CS$_2$ (P4$_2$/mnm), at a pressure of 1.5 GPa / r²SCAN+D4 (remark: doubtful: it includes the strain energy of another functional's geometry) / enthalpy with the Pnma phase taken as zero: 18.32 meV/atom
manganese iron magnesium nitride (MnFe$_2$MgN) (P4/mmm) / SOGGA / electronic density of states near the Fermi level (within about 0.2 eV): 0.797 states/eV per atom / electron spin polarization in an energy window around E$_F$: -26.61 % / G$_H$: 112.0 GPa / Hill-averaged Young's modulus: 283.4 GPa / C$_{11}$: 345.4 GPa / C$_{12}$: 110.3 GPa
TiSe2 (R-3m), +2.4% biaxial strain in the (0001) plane, other dimensions held / r²SCAN+D3(BJ) (remark: doubtful: the average over energy may be far from the value at the Fermi level itself, and can even change the other way) / electronic density of states near the Fermi level (within about 0.2 eV): 0.164 states/eV per atom
C$_4$H$_5$NO$_3$ (P2$_1$2$_1$2$_1$) / SevenNet-0+D3(BJ) (machine-learned potential) / V/N: 9.1 A^3/atom [measured: volume 9.41 Å³/atom (133 K, diffraction)]
Hg$_2$Cd$_2$S$_2$TeSe (P1) / hybrid DFT (HSE06) (remark: doubtful: it includes the strain energy of another functional's geometry) / total energy with respect to the R3m-ordered phase: -8.926 meV/atom
magnesium tantalum oxide (Mg$_2$Ta$_2$O$_7$) (C2/m), uniaxially strained by -1.5% along [100], zero transverse strain / HSE06+BSE / lowest direct exciton binding energy: 1.119 eV / energy of the first bright exciton: 4.394 eV / E$_{onset}$ (α = 10 μm⁻¹): 4.530 eV / R(589 nm): 10.84 % / 589 nm refractive index: 1.982
MgAt$_2$ (I-42d) / DFT-PBEsol / m$_e$*: 0.19 m₀
K2VCl3F (Immm), spins alternating (001) planes / hybrid DFT (HSE06) / calculated energy gap: 3.16 eV
indium gallium sulfide (InGaS$_3$) (P6$_1$) / PET-MAD-S 1.6 (machine-learned potential) / V/N: 23.7 A^3/atom
Kr (P6$_3$/mmc) / DFT (LDA) / calculated energy gap: 6.84 eV [measured: Kr (solid): band gap 11.6 eV (direct)]
NbMo3Se6Te2 (P3m1), at 4 GPa / HSE06+D3(BJ) / electronic density of states near the Fermi level (within about 0.4 eV): 0.218 states/eV per atom
strontium niobium oxide (Sr$_3$Nb$_2$O$_8$) (R-3m) / hybrid DFT (HSE06) / calculated min. direct gap: 5.889 eV
Au$_2$HgSiSTe$_3$ (Cm) / hybrid DFT (HSE06) / formation enthalpy: -0.16 eV/atom
CdZnSSe (P63mc), -2% biaxial strain in the (10-10) plane / DFT-PBEsol / energy difference ΔE with respect to the unstrained lattice: 6.040 meV/atom / mean in-plane stress (negative in compression): -1.981 GPa
palladium sulfide (PdS$_2$) (Pnnm), under biaxial strain of +3.6% in the (100) plane, other dimensions fixed / DFT (r2SCAN) / avg. NN distance r$_{NN}$: 2.196 Å / shortest S–neighbor distance in the first coordination shell: 2.034 Å / longest S bond length in the first coordination shell: 2.034 Å
cadmium mercury selenide (Cd$_4$HgSe$_5$) (I-4) / r²SCANh / calculated energy gap: 1.16 eV
CAl$_4$Br$_6$O (R3m) / HSE06+D3(BJ) / V/N: 28.4 A^3/atom
Mn-Au-Zn compound MnAu$_6$Zn (C2/m) / MACE-MPA-0 (machine-learned potential) / formation enthalpy: -0.11 eV/atom
Cd$_2$Sn$_2$AsSb$_3$ (C2), under biaxial strain of -2.25% in the (100) plane, other dimensions fixed / hybrid DFT (HSE06) / calculated energy gap: 0.37 eV
niobium vanadium oxide (Nb$_3$VO$_{10}$) (Pm) / hybrid DFT (HSE06) / calculated min. direct gap: 3.485 eV
Cr-Pt-Ag compound CrPt$_9$Ag$_2$ (P4/mmm), ferromagnetic order / DFT-PBEsol / magnetic moment: 0.22 Bohr magnetons per atom
Ti$_{10}$ON (P-1), uniaxially strained by +1% along [001] / DFT (r2SCAN) / longest Ti bond length in the first coordination shell: 2.093 Å / average lateral strain: -0.300 %
vanadium selenide (VSe$_5$) (Cmcm), collinear AFM, moments changing sign from one (001) plane to the next / r²SCAN+D3(BJ) / magnetic moment: 0.00 Bohr magnetons per atom
Fe-Pt compound FePt$_3$ (I4/mmm), (001) plane strained biaxially by -0.75% / r²SCAN+rVV10 / mean in-plane stress (negative in compression): -2.368 GPa